BV2 (P-3m1); PET-OMAD-S (machine-learned potential); elastic modulus C44: 50.35 GPa; Poisson's ratio from the Hill-averaged bulk and shear moduli: 0.368; aggregate compressional wave velocity VP: 6.862 km/s; S-wave velocity of the polycrystalline material: 3.138 km/s; θD from the mean sound velocity: 472.2 K
BeCdSSe (P3m1); MACE-MPA-0+D3(BJ) (machine-learned potential); elastic modulus C44: 18.94 GPa; Poisson's ratio from the Hill-averaged bulk and shear moduli: 0.333; aggregate compressional wave velocity VP: 4.656 km/s; S-wave velocity of the polycrystalline material: 2.329 km/s; θD from the mean sound velocity: 282.0 K
VWC (I-4m2); PET-MAD-S 1.6 (machine-learned potential); elastic modulus C44: 84.01 GPa; Poisson's ratio from the Hill-averaged bulk and shear moduli: 0.317; aggregate compressional wave velocity VP: 5.792 km/s; S-wave velocity of the polycrystalline material: 2.997 km/s; θD from the mean sound velocity: 439.7 K
MoVCSi (P3m1); MACE-MPA-0 (machine-learned potential); elastic modulus C44: 75.14 GPa; Poisson's ratio from the Hill-averaged bulk and shear moduli: 0.316; aggregate compressional wave velocity VP: 6.500 km/s; S-wave velocity of the polycrystalline material: 3.374 km/s; θD from the mean sound velocity: 491.6 K
Ni2LaSi2 (I4/mmm); PET-OMAD-S (machine-learned potential); elastic modulus C44: 82.05 GPa; Poisson's ratio from the Hill-averaged bulk and shear moduli: 0.289; aggregate compressional wave velocity VP: 5.460 km/s; S-wave velocity of the polycrystalline material: 2.976 km/s; θD from the mean sound velocity: 393.6 K
CuGeP2 (I-42d); PET-OMAD-S (machine-learned potential); elastic modulus C44: 28.39 GPa; Poisson's ratio from the Hill-averaged bulk and shear moduli: 0.397
ZnCaSe2 (P3m1); PBEsol; elastic modulus C44: -4.50 GPa
VTaC2 (P-3m1); MACE-MPA-0 (machine-learned potential); elastic modulus C44: 169.7 GPa; Poisson's ratio from the Hill-averaged bulk and shear moduli: 0.282; aggregate compressional wave velocity VP: 7.363 km/s; S-wave velocity of the polycrystalline material: 4.058 km/s; θD from the mean sound velocity: 613.7 K
LaRu2P2 (I4/mmm); PET-OMAD-S (machine-learned potential); elastic modulus C44: 45.35 GPa; Poisson's ratio from the Hill-averaged bulk and shear moduli: 0.253; aggregate compressional wave velocity VP: 4.998 km/s; S-wave velocity of the polycrystalline material: 2.873 km/s; θD from the mean sound velocity: 368.9 K
antifluorite diberyllium boride; PBE; elastic modulus C44: 132.1 GPa; Poisson's ratio from the Hill-averaged bulk and shear moduli: 0.192; aggregate compressional wave velocity VP: 12.17 km/s; S-wave velocity of the polycrystalline material: 7.516 km/s; θD from the mean sound velocity: 1236 K; vs experiment: longitudinal speed of sound 12 km/s (ceramic, ultrasonic velocity), transverse speed of sound 8 km/s (ceramic, contains BeO and BeB2 impurities, some porosity)
WVN (P4/nmm); PET-OMAD-S (machine-learned potential); elastic modulus C44: 115.4 GPa; Poisson's ratio from the Hill-averaged bulk and shear moduli: 0.306; aggregate compressional wave velocity VP: 6.171 km/s; S-wave velocity of the polycrystalline material: 3.263 km/s; θD from the mean sound velocity: 490.3 K
GaBP2 (P-4m2); PET-OMat-S (machine-learned potential); elastic modulus C44: 92.28 GPa; Poisson's ratio from the Hill-averaged bulk and shear moduli: 0.221; calculated Vickers hardness (empirical relation): 11.43 GPa; aggregate compressional wave velocity VP: 7.537 km/s; S-wave velocity of the polycrystalline material: 4.513 km/s; θD from the mean sound velocity: 591.0 K
AlBaSiH (P3m1); PBEsol; elastic modulus C44: 44.75 GPa; highest Γ-point phonon frequency of the simulation cell: 1234 cm⁻¹; Poisson's ratio from the Hill-averaged bulk and shear moduli: 0.193; aggregate compressional wave velocity VP: 5.242 km/s; S-wave velocity of the polycrystalline material: 3.235 km/s; θD from the mean sound velocity: 389.4 K
MoWTaAs3 (P3m1); SevenNet-0 (machine-learned potential); elastic modulus C44: 75.06 GPa; Poisson's ratio from the Hill-averaged bulk and shear moduli: 0.369; aggregate compressional wave velocity VP: 4.524 km/s; S-wave velocity of the polycrystalline material: 2.062 km/s; θD from the mean sound velocity: 269.9 K
beryllium molybdate (I-4); SevenNet-0 (machine-learned potential); elastic modulus C44: 29.57 GPa; Poisson's ratio from the Hill-averaged bulk and shear moduli: 0.359; aggregate compressional wave velocity VP: 6.728 km/s; S-wave velocity of the polycrystalline material: 3.159 km/s; θD from the mean sound velocity: 387.4 K
matlockite-type BaFI (P4/nmm); PET-OMAD-S (machine-learned potential); elastic modulus C44: 17.96 GPa; Poisson's ratio from the Hill-averaged bulk and shear moduli: 0.307; aggregate compressional wave velocity VP: 2.884 km/s; S-wave velocity of the polycrystalline material: 1.521 km/s; θD from the mean sound velocity: 166.8 K; vs experiment: C44 19.2 GPa (sound velocities)
MoTaCAs (P3m1); SevenNet-l3i5 (machine-learned potential); elastic modulus C44: 75.61 GPa; Poisson's ratio from the Hill-averaged bulk and shear moduli: 0.327; aggregate compressional wave velocity VP: 5.205 km/s; S-wave velocity of the polycrystalline material: 2.638 km/s; θD from the mean sound velocity: 367.1 K
ZnNaAs (P4/nmm); PET-OMAD-S (machine-learned potential); elastic modulus C44: 21.22 GPa; Poisson's ratio from the Hill-averaged bulk and shear moduli: 0.261; aggregate compressional wave velocity VP: 3.934 km/s; S-wave velocity of the polycrystalline material: 2.237 km/s; θD from the mean sound velocity: 272.8 K
GeSi7 (P-4m2); PET-OMAD-S (machine-learned potential); elastic modulus C44: 61.19 GPa; Poisson's ratio from the Hill-averaged bulk and shear moduli: 0.257; calculated Vickers hardness (empirical relation): 7.447 GPa; aggregate compressional wave velocity VP: 7.406 km/s; S-wave velocity of the polycrystalline material: 4.235 km/s; θD from the mean sound velocity: 513.4 K
ZnO (F-43m); PBEsol; elastic modulus C44: 64.17 GPa; Poisson's ratio from the Hill-averaged bulk and shear moduli: 0.375; aggregate compressional wave velocity VP: 5.889 km/s; S-wave velocity of the polycrystalline material: 2.633 km/s; θD from the mean sound velocity: 388.0 K; vs experiment: ZnO (P63mc): longitudinal speed of sound 5.96 km/s (Voigt-Reuss-Hill average of measured elastic constants), transverse speed of sound 2945 m/s (single crystal, thickness shear mode); ZnO (hexagonal, P63mc): Poisson's ratio 0.358 (polycrystal, 293 K); ZnO (wurtzite, P63mc): Debye temperature 416 K (extrapolated to 0 K)
TiSiC2 (P3m1); PET-MAD-S 1.6 (machine-learned potential); elastic modulus C44: 95.51 GPa; Poisson's ratio from the Hill-averaged bulk and shear moduli: 0.278; aggregate compressional wave velocity VP: 9.470 km/s; S-wave velocity of the polycrystalline material: 5.249 km/s; θD from the mean sound velocity: 766.6 K
NiAs-type PbPt; PET-OMAD-S (machine-learned potential); elastic modulus C44: 33.10 GPa; Poisson's ratio from the Hill-averaged bulk and shear moduli: 0.396; aggregate compressional wave velocity VP: 2.891 km/s; S-wave velocity of the polycrystalline material: 1.201 km/s; θD from the mean sound velocity: 144.4 K
WMoN2 (P3m1); PET-OMat-S (machine-learned potential); elastic modulus C44: 43.68 GPa; Poisson's ratio from the Hill-averaged bulk and shear moduli: 0.390; aggregate compressional wave velocity VP: 5.821 km/s; S-wave velocity of the polycrystalline material: 2.472 km/s; θD from the mean sound velocity: 364.8 K
wurtzite AlSb (P63mc); PET-OMAD-S (machine-learned potential); elastic modulus C44: 23.04 GPa; Poisson's ratio from the Hill-averaged bulk and shear moduli: 0.281; calculated Vickers hardness (empirical relation): 4.047 GPa; aggregate compressional wave velocity VP: 4.556 km/s; S-wave velocity of the polycrystalline material: 2.514 km/s; θD from the mean sound velocity: 271.1 K; vs experiment: AlSb (F-43m): Poisson's ratio 0.268 (isotropic average of measured elastic constants), Vickers hardness 3.4 GPa, longitudinal speed of sound 4.91 km/s, transverse speed of sound 2.84 km/s, Debye temperature 292 K (referred to 0 K)
rock-salt strontium sulphide; PBEsol; elastic modulus C44: 26.20 GPa; Poisson's ratio from the Hill-averaged bulk and shear moduli: 0.233; aggregate compressional wave velocity VP: 5.160 km/s; S-wave velocity of the polycrystalline material: 3.044 km/s; θD from the mean sound velocity: 336.6 K
rock-salt lanthanum monoselenide; PBEsol; elastic modulus C44: 16.29 GPa; Poisson's ratio from the Hill-averaged bulk and shear moduli: 0.307; aggregate compressional wave velocity VP: 4.330 km/s; S-wave velocity of the polycrystalline material: 2.286 km/s; θD from the mean sound velocity: 252.8 K; vs experiment: Debye temperature 231 K (calorimetric, low-temperature specific heat)
B2 RhAl (Pm-3m); PBEsol; elastic modulus C44: 120.3 GPa; Poisson's ratio from the Hill-averaged bulk and shear moduli: 0.297; aggregate compressional wave velocity VP: 6.500 km/s; S-wave velocity of the polycrystalline material: 3.495 km/s; θD from the mean sound velocity: 492.5 K
ZnCdS2 (P3m1); PET-OMAD-S (machine-learned potential); elastic modulus C44: 20.09 GPa; Poisson's ratio from the Hill-averaged bulk and shear moduli: 0.342; aggregate compressional wave velocity VP: 4.598 km/s; S-wave velocity of the polycrystalline material: 2.253 km/s; θD from the mean sound velocity: 269.3 K
TaTiGe2 (R-3m); PET-OMAD-S (machine-learned potential); elastic modulus C44: 98.39 GPa; Poisson's ratio from the Hill-averaged bulk and shear moduli: 0.305; aggregate compressional wave velocity VP: 4.827 km/s; S-wave velocity of the polycrystalline material: 2.556 km/s; θD from the mean sound velocity: 330.1 K
Ni2AgSn (Fm-3m); PBEsol; elastic modulus C44: 82.48 GPa; Poisson's ratio from the Hill-averaged bulk and shear moduli: 0.400